Relaxed structures from a DFT study of Al on Ti's site in TiO2 (I41/amd)

They can include metastable forms and reference structures, such as a clean host or a free molecule. Learned potentials proposed many of the starting structures, and made any amorphous part.

A periodic cell (AlO48Ti23, charge +1), relaxed in r2SCAN with forces of up to 0.17 eV/Å left:
72
Lattice="0 0 9.58 -7.5551 7.5551 0 -9.4438 -1.8888 4.79" pbc="T T T"
Ti -3.763 2.827 1.197
Ti -7.47 6.547 1.256
O -5.693 2.861 1.61
O -9.383 6.812 1.591
O -7.575 2.766 3.184
O -3.781 2.821 3.18
O -11.294 6.582 3.151
O -7.527 6.563 3.223
Ti -5.63 -0.981 3.558
Ti -9.46 2.849 3.606
Ti -5.693 2.806 3.581
Ti -9.413 6.642 3.604
O -5.616 0.918 3.96
O -1.833 0.966 4
O -13.229 4.708 3.983
O -9.432 4.725 4.004
O -5.645 4.686 4.032
O -9.6 0.953 4.087
O -5.59 -0.994 5.545
O -13.193 2.816 5.564
O -5.861 2.773 5.592
O -9.378 2.853 5.613
O -9.463 6.637 5.573
O -8.887 -0.669 5.814
Ti -5.605 0.859 5.925
Ti -1.873 0.948 5.992
Al -9.598 1.1 5.988
Ti -13.18 4.681 5.987
Ti -9.437 4.707 5.989
Ti -5.692 4.65 6
O -7.829 0.381 6.17
O -3.813 0.968 6.348
O -11.352 0.889 6.363
O -15.06 4.65 6.428
O -11.313 4.693 6.41
O -7.564 4.807 6.438
O -5.837 0.962 7.82
O -9.453 1.1 7.89
O -1.94 0.953 7.966
O -13.206 4.73 7.989
O -9.437 4.789 8.002
O -5.69 4.767 7.997
Ti -7.672 0.915 8.432
Ti -11.345 0.963 8.371
Ti -3.819 0.96 8.357
Ti -15.07 4.689 8.415
Ti -11.322 4.737 8.402
Ti -7.569 4.765 8.406
O -7.597 -0.966 8.804
O -3.843 2.827 8.763
O -11.359 2.852 8.799
O -7.563 2.886 8.797
O -11.378 6.637 8.767
O -7.571 6.78 8.942
O -7.594 0.942 10.332
O -3.86 0.955 10.328
O -11.324 0.951 10.361
O -15.099 4.705 10.396
O -11.278 4.749 10.382
O -7.582 4.757 10.419
Ti -7.496 -1.003 10.777
Ti -11.333 2.835 10.778
Ti -7.558 2.817 10.774
Ti -11.26 6.638 10.765
O -9.44 -0.906 11.225
O -5.649 -0.947 11.159
O -13.247 2.777 11.174
O -9.45 2.831 11.195
O -7.533 -0.902 12.753
O -11.349 2.858 12.756
Ti -9.411 -0.826 13.126
Ti -13.234 2.824 13.155

A periodic cell (AlO48Ti23, charge +1), relaxed in r2SCAN with forces of up to 0.33 eV/Å left:
72
Lattice="0 0 9.58 -7.5551 7.5551 0 -9.4438 -1.8888 4.79" pbc="T T T"
Ti -3.686 2.832 1.194
Ti -7.731 6.452 1.195
O -5.666 2.818 1.617
O -9.492 6.732 1.586
O -7.571 2.759 3.216
O -3.743 2.815 3.157
O -7.586 6.468 3.171
O -11.335 6.571 3.163
Ti -5.653 -0.916 3.59
Ti -5.644 2.84 3.555
Ti -9.488 6.601 3.643
Ti -9.462 2.769 3.654
O -1.865 0.925 4.005
O -5.667 0.955 3.982
O -13.192 4.729 3.977
O -9.469 4.666 3.999
O -5.663 4.72 3.983
O -9.451 0.769 4.257
O -5.606 -0.907 5.552
O -9.47 2.833 5.613
O -13.306 2.86 5.59
O -5.636 2.851 5.576
O -9.46 6.6 5.576
O -8.76 -1.216 5.782
Ti -13.108 4.771 5.937
Ti -5.728 0.969 5.985
Ti -1.937 0.952 6.006
Ti -9.405 4.681 5.98
Ti -5.622 4.685 5.975
Al -9.407 1.084 6.078
O -15.332 5.299 6.237
O -11.274 0.868 6.346
O -7.564 1.043 6.382
O -3.78 0.987 6.388
O -11.344 4.737 6.367
O -7.557 4.729 6.401
O -13.367 4.694 7.835
O -9.442 0.969 7.925
O -5.686 0.932 7.96
O -1.901 0.918 7.989
O -9.487 4.677 7.971
O -5.68 4.735 7.97
Ti -11.299 0.92 8.362
Ti -7.566 0.97 8.353
Ti -3.785 0.956 8.368
Ti -11.358 4.69 8.386
Ti -7.558 4.694 8.357
Ti -15.195 4.756 8.457
O -7.608 -0.924 8.798
O -11.385 2.828 8.778
O -7.567 2.84 8.804
O -3.782 2.84 8.787
O -11.397 6.593 8.762
O -7.693 6.596 8.819
O -3.818 0.944 10.347
O -15.149 4.731 10.345
O -11.327 4.715 10.347
O -11.312 0.94 10.355
O -7.574 0.941 10.373
O -7.486 4.679 10.392
Ti -11.39 6.624 10.729
Ti -7.553 -0.922 10.773
Ti -11.307 2.815 10.787
Ti -7.538 2.775 10.823
O -9.444 -0.912 11.233
O -5.679 -0.921 11.159
O -9.449 2.826 11.22
O -13.219 2.872 11.189
O -7.533 -1.013 12.748
O -11.331 2.746 12.781
Ti -9.408 -0.976 13.132
Ti -13.236 2.836 13.188
